Calculations on Ca2AlNbO6 (P21/c) with r²SCANh yield a total (electronic + ionic) dielectric constant of 23. Experimentally, it has a static permittivity of 27 (ceramic, at 7.02 GHz). Calculations on chalcopyrite zinc silicon diphosphide (I4̄2d) with r²SCAN+rVV10 yield a total (electronic + ionic) dielectric constant of 11. In the lab, ZnSiP2 (I-42d) shows a static permittivity of 11.2. Calculations on β-dimagnesium silicide with r2SCAN yield a total (electronic + ionic) dielectric constant of 20. Experiment gives Mg2Si (Fm-3m) a static permittivity of 20 (300 K, quoted from Madelung's handbook). With revPBE, we obtain for zinc-blende AlP (F-43m) a total (electronic + ionic) dielectric constant of 10. Experiment gives it a static permittivity of 9.8 (300 K). Calculations on zinc-blende indium monophosphide with r²SCAN+D4 yield a total (electronic + ionic) dielectric constant of 12. In experiments on it, the static permittivity is 12.5 (300 K). With RPBE, we obtain for CdCl2-type nickelous iodide a total (electronic + ionic) dielectric constant of 7. Measurements on NiI2 (R-3m) find a static permittivity of 8 (in the basal plane, infrared reflectivity). Calculations on BaNd2CuO5 (P4/mbm) with PBE yield a total (electronic + ionic) dielectric constant of 26. As measured, it has a static permittivity of 17.6 (ceramic, microwave frequency (GHz)). With PBE+D3, we obtain for DyGG garnet a total (electronic + ionic) dielectric constant of 14. Experiment gives it a static permittivity of 12.36 (two-terminal capacitance at 1 MHz). Calculations on beryllium aluminium oxide (Pnma) with PBE0 yield a total (electronic + ionic) dielectric constant of 9. Experiment gives it a static permittivity of 8.93 (chrysoberyl). With r²SCAN+D4, we obtain for calcium metavanadate (C2/m) a total (electronic + ionic) dielectric constant of 11. Experimentally, CaV2O6 (C2/m) has a static permittivity of 10.2 (powder, microwave dielectric measurement). Calculations on Sr2Nb2O7 (Cmc21) with r²SCAN+D3 yield a total (electronic + ionic) dielectric constant of 44. Experimentally, it has a static permittivity of 42 (at 100 kHz). With BLYP, we obtain for 2H-molybdenum(IV) selenide (remark: it relaxed far from the starting structure) a total (electronic + ionic) dielectric constant of 8. Experiment gives it a static permittivity of 20 (in the basal plane). With PBEsol, we obtain for Bi₁₂GeO₂₀ (I23) a total (electronic + ionic) dielectric constant of 34. As measured, it has a static permittivity of 38 (point group 23, single crystal). Calculations on cubic diamond (carbon) with revPBE+D3 yield a total (electronic + ionic) dielectric constant of 6. Experimentally, it has a static permittivity of 5.6 (diamond, at MHz). With PBEsol+U, we obtain for spinel manganous ferrite (Fd3̄m) (remark: on the crystal relaxed again in that, with a U of 3.5 eV on Fe and 3.9 eV on Mn) a total (electronic + ionic) dielectric constant of 19. Measurements on MnFe2O4 (Fd-3m) find a static permittivity of 15 (jacobsite, mineral, radio to microwave frequency). With RPBE, we obtain for gadolinium orthoaluminate perovskite (Pnma) a total (electronic + ionic) dielectric constant of 23. In the lab, GdAlO3 (Pnma) shows a static permittivity of 18.4 (ceramic, at 10 GHz). With B3LYP, we obtain for BaHo₂O₅Zn (Pnma) a total (electronic + ionic) dielectric constant of 21. As measured, it has a static permittivity of 17.2 (ceramic, at 9.8 GHz). With RPBE, we obtain for dicalcium magnesium disilicate (P4̄2₁m) a total (electronic + ionic) dielectric constant of 14. As measured, it has a static permittivity of 11.83 (in the basal plane, two-terminal capacitance at 1 MHz). Calculations on layered perovskite neodymium dititanate with r²SCAN+D4 yield a total (electronic + ionic) dielectric constant of 36. Measurements on Nd2Ti2O7 (P21) find a static permittivity of 36 (ceramic, microwave). Calculations on lanthanum magnesium titanate (P2₁/c) with revPBE+D3 yield a total (electronic + ionic) dielectric constant of 32. Measurements on it find a static permittivity of 27 (polycrystal, microwave parallel-plate resonator). With r²SCAN+rVV10, we obtain for LiBaF3 (Pm-3m) a total (electronic + ionic) dielectric constant of 12. Experiment gives LiBaF3 (Pm-3m) a static permittivity of 11.71 (cubic). Calculations on rock-salt strontium monoselenide with HSEsol yield a total (electronic + ionic) dielectric constant of 10. When it is measured, the static permittivity is 8.5. With revPBE+D3, we obtain for samarium orthoniobate (C2/c) a total (electronic + ionic) dielectric constant of 22. In the lab, SmNbO4 (C2/c) shows a static permittivity of 17.3 (polycrystal, 95.6% dense, Hakki-Coleman microwave resonator). With r²SCAN+D4, with HSE06's ε∞, we obtain for Bi3FeMo2O12 (C2/c) a total (electronic + ionic) dielectric constant of 26. Calculations on bismuth zinc oxyborate (Pba2) with revPBE+D3 yield a total (electronic + ionic) dielectric constant of 20. Measurements on it find a static permittivity of 36.8 (orthorhombic, single crystal, 298 K, component eps11, constant stress). Calculations on double perovskite strontium yttrium tantalate with PBE yield a total (electronic + ionic) dielectric constant of 31. In the lab, Sr(Y0.5Ta0.5)O3 (alloy, perovskite) shows a static permittivity of 28 (ceramic, microwave frequency). Calculations on tetragonal barium tungsten oxide with r2SCAN yield a total (electronic + ionic) dielectric constant of 9. Measurements on BaWO4 (I41/a) find a static permittivity of 8.2 (ceramic, microwave frequency, sintered). With revPBE+D3, we obtain for BiMg₂O₆V (Pnma) a total (electronic + ionic) dielectric constant of 13. With r²SCAN+D4, we obtain for B1 rubidium chloride a total (electronic + ionic) dielectric constant of 5. As measured, it has a static permittivity of 4.91 (298 K, at 5 kHz). Calculations on alpha-TeO2 (P41212) with r²SCAN0 yield a total (electronic + ionic) dielectric constant of 18. As measured, it has a static permittivity of 23.4 (single crystal, 298 K). With r²SCAN+D3, we obtain for 3C-gallium monophosphide a total (electronic + ionic) dielectric constant of 11. In experiments on it, the static permittivity is 11.11. With BLYP, we obtain for spinel CoCr2O4 (Fd-3m) a total (electronic + ionic) dielectric constant of 18.